Simulation summary

Task: estimate the Stillinger-Weber (force field) result for HgZnSSe (#160) (under uniaxial strain of -3.6% in the [0001] direction).
Answer: volume per atom 23.4 Å3/atom

Task: estimate the SevenNet-l3i5+D3(BJ) (machine-learned potential) result for HfTiBr8 (#3).
Answer: G_Hill 5.56 GPa, modulus of elasticity (Hill average) 14.36 GPa and Voigt-Reuss-Hill Poisson ratio ν_VRH 0.292

Q: What does GFN1-xTB (tight binding) give for Sn2Si2CGe3 (#160) (remark: without LO-TO splitting)?
A: The highest phonon wavenumber at q = 0 (without LO–TO splitting) is 500 cm^-1.

Task: estimate the DFT-LDA result for WReSe2Te2 (#187).
Answer: density of states within about 0.2 eV of the Fermi energy 0.438 states/eV per atom

Task: estimate the DFT-LDA result for LiLa4CuO8 (#65) (+2.4% [100] uniaxial strain, lateral dimensions fixed) (remark: doubtful).
Answer: theoretical minimum direct energy gap 0.803 eV

Q: What does GGA-PBEsol give for an isolated sheet of In2TeSe (in-plane strain: +2.25%, biaxial)?
A: The strain energy per atom is 6.542 meV per atom and the mean in-plane stress (σ_xx + σ_yy)/2 (negative in compression) is 1.256 N/m.

Task: estimate the GGA-PBEsol result for WMoN2 (#44).
Answer: density of states within about 0.2 eV of the Fermi energy 0.420 states/eV per atom

Task: estimate the GGA-PBEsol result for silica (SiO2) (#40).
Answer: cell length a 8.356 Å, lattice constant b 8.860 Å, c 5.028 Å, theoretical density 2.144 g/cm^3, mean nearest-neighbour (NN) spacing 1.619 Å and minimum first-shell coordination distance d_min of Si 1.619 Å
Experimentally, SiO2 (low-tridymite) has a density of 2.26 g/cm³ (298 K).

Task: estimate the GGA-PBE result for Au4MnO4 (#121) (+1.5% [001] uniaxial strain, lateral dimensions fixed).
Answer: density of states within about 0.2 eV of the Fermi energy 0.393 states/eV per atom, spin polarisation of the electronic states near the Fermi level 59.78 %, highest spin moment of any atom 0.624 Bohr magnetons, strain energy per atom 0.734 meV per atom and σ (uniaxial, tension positive) 1.458 GPa

Task: estimate the GGA-PBE result for beryllium fluoride (BeF2) (#180).
Answer: energy relative to the P3121 phase 0.73 meV per atom

Task: estimate the GGA-PBE result for Mo2Ru3Co (#8).
Answer: volume per atom 13.9 Å3/atom

Task: estimate the TASK result for TiNiSi (#216).
Answer: average electron effective mass 0.91 m₀

Task: estimate the GFN1-xTB (tight binding) result for BAl3P2As2 (P3m1).
Answer: B_0 82 GPa

Q: What does MS2 give for Ta2W2CN3 (#123) (at a pressure of 8 GPa)?
A: The density of states within about 0.2 eV of the Fermi energy is 0.519 states/eV per atom.

Task: estimate the RPBE result for TaGeSi (#107).
Answer: density of states within about 0.2 eV of the Fermi energy 0.289 states/eV per atom

Task: estimate the r2SCAN meta-GGA result for Ti3Al (P63/mmc).
Answer: volume per atom 16.6 Å3/atom
In the lab, it shows a volume of 16.72 Å³/atom (300 K, diffraction).

Task: estimate the DFT-LDA result for Mg2ZrTiO6 (#25) (remark: doubtful: it includes the strain energy of another functional's geometry).
Answer: ΔH_f -3.12 eV atom⁻¹

Task: estimate the r2SCAN meta-GGA result for In3Ga2P3As2 (#44) (+1.5% (010) biaxial strain).
Answer: average electron effective mass 0.05 m₀

Q: What does HSE06+D3(BJ) give for Mg3ZnO4 (#166)?
A: The theoretical band-gap energy is 5.14 eV.

Q: What does r2SCAN+rVV10 give for Mg3GeO4 (Cm)?
A: The average electron effective mass is 0.48 m₀.

Task: estimate the GGA-PBE result for CoAg (#187).
Answer: density of states within about 0.2 eV of the Fermi energy 1.088 states/eV per atom, mean magnitude of the group velocity on the Fermi surface 3.173 10⁵ m/s, spin polarisation of the electronic states near the Fermi level -72.65 % and highest spin moment of any atom 1.870 Bohr magnetons

Q: What does PET-OMat-S+D3(BJ) (machine-learned potential) give for Y2ScInN4 (#160)?
A: The B_0 is 169 GPa.

Q: What does GGA-PBEsol give for HfZr3O8 (#139) (remark: doubtful)?
A: The harmonic mean of the directional hole effective masses is 0.704 m₀.

Task: estimate the GGA-PBEsol result for Y3AlN4 (#166).
Answer: elastic stiffness constant C33 363.6 GPa, elastic stiffness constant C44 112.5 GPa, Voigt-Reuss-Hill Poisson ratio ν_VRH 0.267, polycrystalline longitudinal elastic wave velocity v_l 7.460 km/s, polycrystalline transverse sound velocity 4.205 km/s and θ_D from the mean sound velocity 595.2 K

Q: What does GGA-PBEsol give for Sc2AlGaN4 (#156)?
A: The volume per atom is 12.5 Å3/atom.

Task: estimate the GGA-PBE result for Na2InSn (P63/mmc) (remark: without LO-TO splitting).
Answer: highest phonon wavenumber at q = 0 (without LO–TO splitting) 162 cm^-1

Task: estimate the GGA-PBEsol result for L12 ScGa3.
Answer: B_0 84 GPa

Q: What does GGA-PBEsol give for magnesium oxide (MgO) (#136)?
A: The minimum optical phonon frequency ω_min at the Γ point (imaginary modes negative) is 103.3 cm^-1 and the mean clamped-ion dielectric constant is 2.946.
When MgO (NaCl type, Fm-3m) is measured, the electronic permittivity is 2.95 (infrared reflectivity oscillator fit).

Task: estimate the r2SCAN meta-GGA result for TaVP2 (#5) (+1% (001) biaxial strain).
Answer: volume per atom 14.8 Å3/atom

Task: estimate the GGA-PBE result for TiNi3GeSi3 (#6).
Answer: minimum first-shell coordination distance d_min of Ge 2.371 Å and largest Ge–ligand distance in the first coordination shell 2.736 Å

Task: estimate the GGA-PBEsol result for beta-NaFeO2-type zinc germanium nitride (-3% (001) biaxial strain) (remark: doubtful).
Answer: perpendicular strain ε_⊥ along the (001) normal 1.565 %

Q: What does MACE-MPA-0 (machine-learned potential) give for RhCo (#166) (under uniaxial strain of +0.8% in the [0001] direction)?
A: The strain energy per atom is 0.897 meV per atom and the σ (uniaxial, tension positive) is 2.748 GPa.